Computed values

rhombohedral Sb2Te3 [R-3m] was studied in rVV10, where its formation enthalpy equals -0.11 eV per atom. In the lab, it shows a formation enthalpy of -0.117 eV/atom (rhombohedral, 298 K). olivine-type Tm2ZnS4 was studied in LAK, where its formation enthalpy equals -2.00 eV per atom. Within RPBE, FeB-type LaSi [Pnma] is found to have a formation enthalpy of -0.72 eV per atom. As measured, LaSi (Pnma) has a formation enthalpy of -130 kJ/mol (298 K). Within r²SCAN+rVV10, YbB6 [No. 221] is found to have a formation enthalpy of -0.49 eV per atom. C15 NbCr2 was studied in DFT-PBEsol, where its formation enthalpy equals -0.04 eV per atom. Measurements on it find a formation enthalpy of -5 kcal/mol (298 K). Within rVV10, TlBiTe2 [No. 166] is found to have a formation enthalpy of -0.29 eV per atom. Within SCAN, B32 LiAl is found to have a formation enthalpy of -0.20 eV per atom. Measurements on it find a formation enthalpy of -48.6 kJ/mol (experimental value quoted from Barin's thermochemical tables). orthorhombic PdGe was studied in PET-OMat (a learned potential that was trained on PBE), at its own relaxed structure and not DFT's, where its formation enthalpy equals -0.45 eV per atom. Within vdW-DF2, zinc-blende BeSe [F-43m] is found to have a formation enthalpy of -0.85 eV per atom. Within optB88-vdW, La3Te4 [No. 220] is found to have a formation enthalpy of -1.66 eV per atom. rutile CrO2 [No. 136] was studied in revPBE, where its formation enthalpy equals -1.75 eV per atom. Measurements on it find a formation enthalpy of -598 kJ/mol, or -2.066 eV/atom (298 K). ZnCo2O4 [No. 227] was studied in r²SCAN+D3, where its formation enthalpy equals -1.52 eV per atom. CeRu2Si2 [No. 139] was studied in DFT-r2SCAN, where its formation enthalpy equals -0.94 eV per atom. Within r²SCAN+D3, EuIr2Si2 [No. 139] is found to have a formation enthalpy of -1.08 eV per atom. Within B3LYP, beta-LiGaO2 is found to have a formation enthalpy of -2.25 eV per atom. kagome metal CsTi3Bi5 was studied in vdW-DF2, where its formation enthalpy equals -0.24 eV per atom. Cs3Cu2I5 [No. 62] was studied in DFT-HSE06, where its formation enthalpy equals -1.19 eV per atom. Pb5S2I6 [No. 12] was studied in HSE06+D3, where its formation enthalpy equals -0.66 eV per atom. Within DFT-r2SCAN, zinc blende CuBr is found to have a formation enthalpy of -0.33 eV per atom. Experimentally, it has a formation enthalpy of -105 kJ/mol (cubic). phenacite-type Ge3N4 was studied in AM05, where its formation enthalpy equals -0.11 eV per atom. Experiment gives Ge3N4 (phase not stated) a formation enthalpy of -15.1 kcal/mol (298 K). BaZnF4 [No. 36] was studied in PBE+D3, where its formation enthalpy equals -3.13 eV per atom. Within HSEsol, chalcopyrite TlCuSe2 is found to have a formation enthalpy of -0.33 eV per atom. In the lab, it shows a formation enthalpy of -97.2 kJ/mol (298 K, EMF). Ni2HfGa [Fm-3m] was studied in DFT-HSE06, where its formation enthalpy equals -0.58 eV per atom. AsSeI [No. 14] was studied in r²SCAN+rVV10, where its formation enthalpy equals -0.18 eV per atom. antifluorite Mg2Ge [Fm-3m] was studied in DFT-r2SCAN, where its formation enthalpy equals -0.35 eV per atom. In experiments on it, the formation enthalpy is -115 kJ/mol (CaF2 type (C1), 298 K). CsAg5Te3 [P42/mnm] was studied in r²SCAN+D3, where its formation enthalpy equals -0.34 eV per atom. K2Ce(PO4)2 [No. 141] was studied in HSEsol, where its formation enthalpy equals -2.75 eV per atom. Within PBE0, thorianite (ThO2) is found to have a formation enthalpy of -4.08 eV per atom. When it is measured, the formation enthalpy is -4.229 eV/atom (298 K). hexagonal CuSe was studied in PBE+D3, where its formation enthalpy equals -0.05 eV per atom. When it is measured, the formation enthalpy is -39.5 kJ/mol, or -0.205 eV/atom (298 K). rock salt LaTe [No. 225] was studied in vdW-DF2, where its formation enthalpy equals -1.56 eV per atom. As measured, it has a formation enthalpy of -279.2 kJ/mol (298 K, Knudsen effusion mass spectrometry). antifluorite Li2Se was studied in MACE-MPA-0 (a learned potential that was trained on PBE), at its own relaxed structure and not DFT's, where its formation enthalpy equals -1.27 eV per atom. Experiment gives it a formation enthalpy of -442.3 kJ/mol (calorimetry). Within HSEsol, HfAu [No. 129] is found to have a formation enthalpy of -0.58 eV per atom.